Calculations on tetragonal ordered Sn0.75Ge0.25 (#122) with HSE12+SOC yield a calculated bandgap energy of 0.00 eV.
Calculations on trigonal Al3 Au2 (#164) with r2SCAN+D3(BJ)+SOC yield a calculated bandgap energy of 0.00 eV.
With HSE06 hybrid DFT, we obtain for SiO2 (P212121) (+1% biaxial strain in the (001) plane, other dimensions held) a calculated bandgap energy of 7.36 eV. In the lab, unstrained SiO2 (amorphous, fused silica) shows a band gap of 8.9 eV.
Calculations on orthorhombic Ba1 N3 Ru1 (#26) with LAK yield a calculated bandgap energy of 0.00 eV.
With DFT (PBEsol), we obtain for monoclinic Ge1 Hf1 Ni1 (#11) a calculated bandgap energy of 0.00 eV.
With HSE06 hybrid DFT, we obtain for In3AlP4 (R-3m) (+3% uniaxial strain along [0001], other dimensions held) a calculated bandgap energy of 0.00 eV. Measurements on In3AlP4 (alloy, P63mc) find a band gap of 2.05 eV (nanostructure, 300 K, cathodoluminescence).
Calculations on C22F14 (P21/c) (-3% biaxial strain in the (010) plane) with HSE12 yield a calculated bandgap energy of 1.46 eV. Measurements on C22F14 (P21/c) find an optical gap of 1.78 eV (film, spectroscopic ellipsometry).
With DFT (PBEsol), we obtain for orthorhombic Hf1 Pb1 Pd1 (#62) a calculated bandgap energy of 0.00 eV.
With Hartree-Fock, we obtain for alpha-CdP2 (at p = 2 GPa) a calculated bandgap energy of 7.58 eV. In the lab, CdP2 (P43212) at ambient pressure shows a band gap of 2.06 eV (single crystal, 300 K).
Calculations on monoclinic ordered Zr0.5Ti0.5Ag4 (#12) with MS-B86bl yield a calculated bandgap energy of 0.00 eV.
With HISS, we obtain for trigonal Fe3 Pt2 Rh1 (#156) a calculated bandgap energy of 0.00 eV.
Calculations on SrPbPI (Pmm2) (on the lattice of SrPbPBr) with HSE06 hybrid DFT yield a calculated bandgap energy of 0.62 eV.
With HSE06 hybrid DFT, we obtain for orthorhombic O9 Sc1 Ta3 (#62) a calculated bandgap energy of 4.22 eV.
Calculations on orthorhombic Al1 As1 Ga2 N2 (#44) with HSE06 hybrid DFT yield a calculated bandgap energy of 0.00 eV.
With DFT (PBEsol), we obtain for monoclinic Cd2 K2 Pb1 Te4 (#12) (-1% [100] uniaxial strain) a calculated bandgap energy of 1.03 eV.
Calculations on hexagonal Ce1 Fe2 In3 (#191) with DFT (PBEsol) (remark: doubtful) yield a calculated bandgap energy of 0.00 eV.
With HSE12, we obtain for Ga4NP2As (Cm) (+1.5% uniaxial strain along [001]) a calculated bandgap energy of 0.60 eV.
Calculations on Bi2Si3O9 (P63/m) with HSE06 hybrid DFT yield a calculated bandgap energy of 5.04 eV.
With TASK, we obtain for tetragonal C1 Ge2 Sn3 (#115) (-0.75% [001] uniaxial strain) a calculated bandgap energy of 0.00 eV.
Calculations on tetragonal Ag1 Pt6 Zr1 (#123) (+2.4% (001) biaxial strain, out-of-plane dimension fixed) with HSE06 hybrid DFT yield a calculated bandgap energy of 0.00 eV.
With r2SCANh, we obtain for rhombohedral Cd1 I6 K2 Sn1 (#146) (under biaxial strain of -1% in the (0001) plane) a calculated bandgap energy of 1.97 eV.
Calculations on monoclinic ordered Hf2.5Zr0.5N (#5) with DFT (PBEsol) yield a calculated bandgap energy of 0.00 eV.
With SOGGA, we obtain for triclinic Al3 In3 S4 Se2 (#1) (remark: doubtful: the gap is so narrow that the bands may be crossed or inverted) a calculated bandgap energy of 0.06 eV.
Calculations on Co2Ag3Al3 (P4/mmm) (at 10 GPa) with r2SCAN+rVV10 yield a calculated bandgap energy of 0.00 eV.
With HSE12, we obtain for C16H4F6P2Se2 (P-1) (at 3 GPa) a calculated bandgap energy of 1.87 eV.
Calculations on rhombohedral As1 In1 S1 Zn1 (#160) (at the lattice parameters of CdInAsS) with DFT (PBEsol) yield a calculated bandgap energy of 0.00 eV.
With DD-RSH-CAM, we obtain for orthorhombic Au1 Bi1 Cs2 (#63) (under biaxial strain of -1.5% in the (001) plane) a calculated bandgap energy of 1.42 eV.
With HSE06 hybrid DFT, we obtain for CuBr2 (Pa-3) a calculated bandgap energy of 0.00 eV.
Calculations on rhombohedral Ga3 Hf1 Zn3 (#166) with HSE06 hybrid DFT yield a calculated bandgap energy of 0.00 eV.
Calculations on rhombohedral O8 Sr3 V2 (#166) (+1.5% [1-100] uniaxial strain) with r2SCAN meta-GGA yield a calculated bandgap energy of 4.02 eV. Experiment gives unstrained O8 Sr3 V2 (R-3m) an optical gap of 3.75 eV (powder, diffuse reflectance edge).
Calculations on orthorhombic Ag3 Al3 Ti2 (#47) (at the lattice parameters of Ti2Zn3Al3) with r2SCAN meta-GGA yield a calculated bandgap energy of 0.00 eV.
With HSE06 hybrid DFT, we obtain for rhombohedral C2 Cu1 K1 N2 (#166) a calculated bandgap energy of 4.62 eV.